compound & space group & case & method & volume [Å³ per atom] & experiment \\
\hline
Cd$_{2}$ZnS$_{2}$Te & Imm2 & - & HSE06 & 27 & - \\
ordered PbSe$_{0.6}$Te$_{0.4}$ & Immm & at p = 4 GPa & r²SCAN & 29 & - \\
Cu$_{2}$CdSnS$_{2}$Se$_{2}$ & C2 & - & HSE06 & 23 & - \\
Mg$_{5}$InSi & P4/mmm & - & r²SCAN & 22 & - \\
SrAgO$_{2}$ & C2/m & - & r2SCAN+D3(BJ) & 15 & - \\
hcp Ru & P6$_{3}$/mmc & [0001] axis strained uniaxially by -1.5% & EAM (force field) & 14 & unstrained Ru (P63/mmc): volume 13.55 Å³/atom (diffraction) \\
Ta$_{6}$NiPt$_{3}$ & Amm2 & biaxially strained by +0.75% in the (100) plane & HSE12s & 17 & - \\
Ag2B & P-3m1 & - & GGA-PBEsol & 14 & - \\
MgMoRh$_{2}$ & P4/mmm & - & GGA-PBEsol & 15 & - \\
BaAl2S4 & I422 & - & PET-MAD-S 1.6 (machine-learned potential) & 26 & - \\
CH$_{2}$ClF & P2$_{1}$ & at p = 4 GPa & r2SCAN+D3(BJ) & 10 & CH2ClF (P21) at ambient pressure: volume 13.39 Å³/atom (30 K, diffraction) \\
MgGeSe$_{2}$ & P6$_{3}$mc & - & r2SCAN+rVV10 & 26 & - \\